DFT results

| Crystal | Symmetry | System | Functional | Result | experimental value |
|---|---|---|---|---|---|
| monoclinic TaCuO3 | C2/m | - | r²SCAN | elongation of the Wulff shape 1.12; flatness of the equilibrium crystal shape 1.012; Wulff area ratio A_{hkl}/A_total for the dominant form 35 %; area-weighted mean surface energy from the Wulff construction 0.77 J/m2; energy of formation for a particle 5 nanometres in size -2.188 eV per atom; equilibrium morphology sphericity 0.91 | - |
| tetragonal ordered Cd0.5Zn0.5SnSb2 | I-4 | P_{i} defect | the study of a defect (r2SCAN+rVV10, against HSE06's band edges) | defect formation enthalpy at mid-gap EF under the growth conditions most favourable to the defect 2.53 eV; interstitial E_f at EF = Eg/2 (elemental chemical potential) 2.16 eV | - |
| C15 Mo2Zr | Fd-3m | - | r²SCAN | volumetric mass density 8.60 g cm⁻³; energy above the convex hull of competing phases -106 meV/atom; cohesive energy Ec 5.77 eV per atom; Fermi-level density of states 0.50 per eV per atom | density 8605 kg/m³ (C15 Laves, polycrystal, X-ray density) |
| hexagonal Ru3W | P63/mmc | - | r²SCAN | incompressibility 334 GPa | - |
| LaIn4 | Cmmm | (010) surface | r²SCAN | γ_surf 0.61 J/m2 | - |
| orthorhombic TbB | Cmcm | - | r2SCAN+D4 | volumetric mass density 7.69 g cm⁻³; energy above the convex hull of competing phases 4 meV/atom; Fermi-level density of states 0.61 per eV per atom | - |
| rhombohedral Sc7CoCl12 | R-3 | - | HSE06 | calculated minimum vertical gap between the valence and conduction bands 0.60 eV | - |
| NaTbCdTe3 | Cmcm | (010) surface | band alignment (HSE06, as a correction to r2SCAN+rVV10) | band-edge margin for hydrogen production at pH 7 with the HSE06 hybrid functional 1.48 eV; VBM offset below the O₂/H₂O redox level at pH 7 (HSE06) -0.65 eV; minimum HSE06 band-edge margin of the lowest-energy surface for straddling the water redox potentials at neutral pH -0.65 eV | - |
| Ca3Ni2O7 | Cmc21 | - | r2SCAN+U | incompressibility 127 GPa | - |
| orthorhombic NbTlTeO6 | Ima2 | - | r²SCAN | mean atomic volume 15.3 Å³/atom | - |
| Li3LaPd2 | P6/mmm | (0001) surface | r²SCAN | γ_surf 0.75 J/m2 | - |
| Mg6Ag3Cd | P21/m | - | r²SCAN | incompressibility 58 GPa | - |
| orthorhombic GeSe | Cmcm | - | G₀W₀@r2SCAN | calculated G0W0 band gap 0.75 eV | GeSe (Pnma): band gap 1.0 eV (single crystal, optical absorption) |
| RbDyCdSe3 | Cmcm | - | r2SCAN+rVV10 | volumetric mass density 5.64 g cm⁻³; energy above the convex hull of competing phases 21 meV/atom | - |
| alpha-InCuSe2 | - | Ag_{i} defect | the study of a defect (r2SCAN, against HSE06's band edges) | defect formation enthalpy at mid-gap EF under the growth conditions most favourable to the defect 1.15 eV; interstitial E_f at EF = Eg/2 (elemental chemical potential) 1.15 eV | - |
| hexagonal Co4PrB | P6/mmm | - | r²SCAN | volumetric mass density 8.31 g cm⁻³; energy above the convex hull of competing phases 94 meV/atom; Fermi-level density of states 0.52 per eV per atom | - |
| Pd2ZrGa | Fm-3m | - | r2SCAN, harmonic | lowest Γ-point optical phonon frequency (r2SCAN, negative if imaginary) 62 1/cm; largest vibrational wavenumber at the Brillouin-zone centre (r2SCAN, LO shift omitted) 181 1/cm; minimum r2SCAN phonon frequency at cell-doubling zone-boundary points (negative if imaginary) 23 1/cm; r2SCAN imaginary soft-mode frequency (most negative value, 0 if none) -31 1/cm; highest r2SCAN phonon frequency 199 1/cm | - |
| cubic Ru2Gd2O7 | Fd-3m | - | r2SCAN+U | formation enthalpy -2.40 eV per atom | - |
| NbV2C2 | R-3m | temperature: 1600 | PET-MAD, by classical dynamics | mean linear thermal expansion coefficient from 300 to 1600 K by molecular dynamics with a universal interatomic potential 8.0 10⁻⁶/K | - |
| rhombohedral FeMg2BiO6 | R3 | - | HSE06 | calculated band gap Eg 2.67 eV | - |
| rhombohedral ordered Hf0.375Zr0.625N (01-12) | R-3m | - | RPBE | adsorption energy of atomic hydrogen at the GGA-RPBE level -0.25 eV | - |
| monoclinic Nb6K3SBr17 | C2/c | - | r2SCAN+rVV10 | volumetric mass density 4.63 g cm⁻³; energy above the convex hull of competing phases 2 meV/atom; cohesive energy Ec 3.98 eV per atom | - |
| rhombohedral BiGeTe3 | R-3 | - | HSE06 | calculated minimum vertical gap between the valence and conduction bands 0.83 eV; bandgap calculated with spin–orbit coupling (SOC) 0.16 eV | - |
| orthorhombic Sn2NaSe3 | Immm | - | r2SCAN+rVV10 | net magnetization 0.00 μB per atom | - |